Computed values

At the hybrid DFT (HSE06) level, Cu4Ta3NbO12 in C2 shows a theoretical energy gap of 2.78 eV. At the vdW-DF-C09 level, Al2GaInN4 in I-42m, tetragonal (under biaxial strain of -2.4% in the (001) plane) shows a theoretical energy gap of 2.10 eV. According to hybrid DFT (HSE06), PdSiZr in P-6m2, hexagonal has a theoretical energy gap of 0.00 eV. According to GW (G₀W₀@r²SCAN), Ba2SSeTe2 in P1, triclinic ((001)-plane biaxial strain: +2.4%, cell clamped out of plane) has a theoretical energy gap of 2.01 eV. According to M06-2X, CdAl4P4Se in R3m has a theoretical energy gap of 4.52 eV. According to TM, FeNb10Re in I4/mmm, tetragonal has a theoretical energy gap of 0.00 eV. According to HSE06+D3(BJ), P2SSe2 in C2/m, monoclinic (cell parameters taken from As2SSe2) has a theoretical energy gap of 0.51 eV. According to hybrid DFT (HSE06), CaMoO4 in Cmcm has a theoretical energy gap of 5.22 eV. As measured, CaMoO4 (I41/a) has a band gap of 4.76 eV (single crystal, optical absorption edge).